Computed values

compound & space group & system & theory & result & lab value \\
\hline
LiMn5O7F & R3m & - & PBE+U & lattice parameter a 6.164 Å; c lattice constant 14.72 Å & - \\
In$_{5}$GaAs$_{6}$ & Pm & -1.5% biaxial strain in the (010) plane & PBE & lattice parameter a 7.374 Å; lattice constant b 4.366 Å; c lattice constant 10.43 Å; density 5.409 g/cm3; nearest-neighbor distance averaged over all atoms 2.596 Å; shortest Ga–neighbor distance in the first coordination shell 2.489 Å & - \\
PtNi$_{3}$GeSi$_{3}$ & Pm & - & PBEsol & lattice parameter a 5.245 Å; lattice constant b 3.446 Å; c lattice constant 5.737 Å; density 8.458 g/cm3; nearest-neighbor distance averaged over all atoms 2.317 Å; β (conventional cell) 90.37 deg & - \\
NbSSe & - & 2D slab & PBE & lattice parameter a 3.411 Å; nearest-neighbor distance averaged over all atoms 2.525 Å; thickness excluding van der Waals radii 3.233 Å; shortest Nb–neighbor distance in the first coordination shell 2.476 Å; maximum distance from Nb to its first-shell neighbors 2.623 Å & - \\
zirconium(IV) oxide & Pca2$_{1}$ & -1.6% uniaxial strain along [001] & PBE & lattice parameter a 5.341 Å; lattice constant b 5.123 Å; c lattice constant 5.048 Å; density 5.926 g/cm3; nearest-neighbor distance averaged over all atoms 2.076 Å; shortest Zr–neighbor distance in the first coordination shell 2.048 Å & ZrO2 (Pca21): a = 5.26, b = 5.068, c = 5.077 Å (diffraction, on the paper's own axes); unstrained ZrO2 (baddeleyite, P21/c): density = 5.85 g/cm³ \\
WTiO4 & P21/c & -2% uniaxial strain along [100] & PBE & lattice parameter a 5.494 Å; lattice constant b 4.862 Å; c lattice constant 5.591 Å; density 7.384 g/cm3; nearest-neighbor distance averaged over all atoms 1.986 Å; shortest Ti–neighbor distance in the first coordination shell 2.007 Å & - \\
CoInMnO$_{4}$ & C2/c & - & PBE+U & lattice parameter a 8.564 Å; lattice constant b 8.650 Å; c lattice constant 6.201 Å; β (conventional cell) 132.5 deg & - \\
PdNiGe$_{2}$ & P2$_{1}$/m & -3% biaxial strain in the (001) plane & LDA & lattice parameter a 5.342 Å; lattice constant b 3.363 Å; c lattice constant 6.178 Å; density 9.288 g/cm3; nearest-neighbor distance averaged over all atoms 2.355 Å; shortest Ni–neighbor distance in the first coordination shell 2.299 Å & - \\
Na$_{2}$BaMgPNO$_{8}$ & P3 & - & PBE & lattice parameter a 5.207 Å; c lattice constant 7.300 Å; density 3.688 g/cm3; nearest-neighbor distance averaged over all atoms 1.734 Å; shortest N–neighbor distance in the first coordination shell 1.322 Å; maximum distance from N to its first-shell neighbors 1.434 Å & - \\
GeSi$_{2}$O$_{6}$ & C2 & +3% biaxial strain in the (001) plane & PBEsol & lattice parameter a 8.917 Å; lattice constant b 5.069 Å; c lattice constant 5.460 Å; density 3.025 g/cm3; nearest-neighbor distance averaged over all atoms 1.650 Å; shortest O–neighbor distance in the first coordination shell 1.633 Å & - \\
Ga$_{5}$AlSb$_{6}$ & P3m1 & at 6 GPa & r2SCAN & lattice parameter a 4.219 Å; c lattice constant 20.61 Å; density 5.782 g/cm3; nearest-neighbor distance averaged over all atoms 2.578 Å; shortest Sb–neighbor distance in the first coordination shell 2.573 Å; maximum distance from Sb to its first-shell neighbors 2.596 Å & - \\
Na$_{2}$InMnF$_{8}$ & Cmcm & - & PBE+U & lattice parameter a 7.190 Å; lattice constant b 14.20 Å; c lattice constant 6.682 Å & - \\
Hg$_{2}$BiCl & R3m & at 1.5 GPa & PBE & lattice parameter a 4.901 Å; c lattice constant 20.22 Å; density 7.645 g/cm3; nearest-neighbor distance averaged over all atoms 2.865 Å; maximum distance from Cl to its first-shell neighbors 3.018 Å; relative volume variation -8.077 % & - \\
Al$_{4}$B$_{4}$N$_{7}$P & Pm & - & rVV10 & lattice parameter a 6.902 Å; lattice constant b 2.871 Å; c lattice constant 9.639 Å; density 2.535 g/cm3; nearest-neighbor distance averaged over all atoms 1.600 Å; β (conventional cell) 106.1 deg & - \\
magnesium metasilicate & C2/m & - & PBE & lattice parameter a 12.81 Å; lattice constant b 2.919 Å; c lattice constant 5.635 Å; density 3.212 g/cm3; nearest-neighbor distance averaged over all atoms 1.711 Å; β (conventional cell) 99.96 deg & MgSiO3 (enstatite, Pbca): density = 3.194 g/cm³ (298 K, X-ray diffraction) \\
HfAgGa$_{2}$ & P4/mmm & -3% biaxial strain in the (001) plane & r2SCAN & lattice parameter a 4.051 Å; c lattice constant 4.034 Å; density 10.68 g/cm3; nearest-neighbor distance averaged over all atoms 2.858 Å; shortest Hf–neighbor distance in the first coordination shell 2.858 Å; maximum distance from Hf to its first-shell neighbors 2.864 Å & - \\